DFT results

With r2SCAN's bands fitted to HSE06's (with spin-orbit coupling), we obtain for AuAt (F-43m) a band gap of the bands used, in HSE06 with spin-orbit coupling, negative for an overlap of -0.01 eV.
Calculations on ordered In0.4Al0.6As (Imm2) (gap: own, wavelength: 1550, thickness: 500) with r2SCAN with independent particles and r2SCANh's gap, where absorption reaches 1 per μm yield a photon energy at which absorption reaches 1 per μm of 2.07 eV.
Calculations on HgCuTeI (Pmma) with HSE06+D3 yield a computed least direct gap of 2.01 eV, a computed band gap with spin-orbit coupling of 1.81 eV, a density of 7.20 g/cm³ and an energy above competing phases of 39 meV/atom.
Calculations on W3ZrO8 (Pm-3m) (temperature: 300) with r2SCAN+U (remark: without scattering by spins) yield a lattice thermal conductivity in its best direction at 300 K by the Boltzmann equation in r2SCAN+U of 22.97 W/(m K), a mean lattice thermal conductivity with one isotope of each element at 300 K by the Boltzmann equation in r2SCAN+U of 23.16 W/(m K), a lattice thermal conductivity along a at 300 K by the Boltzmann equation in r2SCAN+U of 22.97 W/(m K), a lattice thermal conductivity along b at 300 K by the Boltzmann equation in r2SCAN+U of 22.97 W/(m K) and a lattice thermal conductivity along c at 300 K by the Boltzmann equation in r2SCAN+U of 22.97 W/(m K).
Calculations on CdMg2Cl6 (P-31m) with HSE06+D3 yield a computed least direct gap of 5.85 eV, a density of 3.07 g/cm³ and an energy above competing phases of 7 meV/atom.
With r2SCAN+rVV10, we obtain for Os3MoSc2 (P-3m1) (remark: with spin-orbit coupling) an energy above competing phases of 58 meV/atom.
Calculations on ordered Hg0.5Zn0.5BeTe2 (Pc) with hybrid DFT (HSE06) yield a complexity factor of the holes in HSE06 of 1.0, a hole mass in HSE06, in the lightest direction of 0.28 mₑ, a hole mass in HSE06, in the heaviest direction of 0.93 mₑ, a least vertical distance from the holes' band to the next, near its edge, in HSE06 of 0.07 eV, an assured complexity factor of the holes in HSE06 of 1.0 and an assured density-of-states mass of the holes in HSE06 of 0.40 mₑ.
Calculations on Au2Ag2SiSe4 (C2) (temperature: 900, bands: hse06, carriers: holes, doping: 19) with strained cells' stresses (r2SCAN+rVV10) yield a longitudinal modulus, as AMSET was given it of 59 GPa.
With hybrid DFT (HSE06), we obtain for TiGeO4 (P2/c) an energy of formation of -2.41 eV/atom.
Calculations on ordered Sn0.5Ge0.5Te (R3m) (temperature: 300, bands: hse06, carriers: electrons, doping: 19) with r2SCAN's bands fitted to HSE06's (without spin-orbit coupling) yield a band gap of the bands used, in HSE06 of 0.56 eV.
With optB86b-vdW, we obtain for RuTaSi (Pnma) a density of 11.71 g/cm³, an energy above competing phases of -76 meV/atom and a states at Fermi level of 0.70 per eV per atom.
Calculations on Ti3O5 (C2/m) with DFT (r2SCAN) yield a volume of 10.6 Å³/atom. When Ti3O5 (Cmcm) is measured, the volume is 10.77 Å³/atom (diffraction).
With DFT (r2SCAN), we obtain for monoclinic BiBaO3 (C2/m) an energy of formation of -2.00 eV/atom.
Calculations on AlLiSi2N4 (Pc) with DFT (r2SCAN) yield a net moment of 0.00 μB/atom.
Calculations on Li2Ca5Sc4O10 (R-3m) with DFT (r2SCAN) yield a contrast of the reflectance between polarisations at 555 nm of 12 points.
With DFT (r2SCAN), we obtain for LiLuF4 (P-42c) a static permittivity of 8.2.
With hybrid DFT (HSE06), we obtain for ordered In0.2Al0.8N (Pna21) an energy of formation of -1.18 eV/atom.
With r2SCANh, we obtain for WMgO4 (P-1) a static permittivity of 12.2. Experimentally, WMgO4 (P2/c) has a static permittivity of 18 (298 K, component eps11, 5-500 kHz).
With DFT (r2SCAN), we obtain for Ta3B2 (P4/mbm) a shear modulus of 200 GPa and a Young's modulus of 482 GPa.
With r2SCAN+D4, we obtain for AlGaCuF7 (P-1) a net moment of 0.00 μB/atom.
Calculations on ordered PbSe0.5S0.5 (R-3m) (temperature: 600, bands: hse06, carriers: holes, doping: 19) with perturbation theory (r2SCAN) yield an electronic permittivity, as AMSET was given it of 15.9.
Calculations on HgSiF6 (R-3) with DFT (r2SCAN) yield a volume of 12.5 Å³/atom.
Calculations on NiBaF6 (R-3m) (element: F) with an NMR calculation (GIPAW in r2SCAN-L, calibrated on measured shifts) yield a mean shift of ¹⁹F of -196 ppm.
Calculations on Zn4Rb3As4Br (Amm2) with DFT (r2SCAN) yield a net moment of 0.00 μB/atom.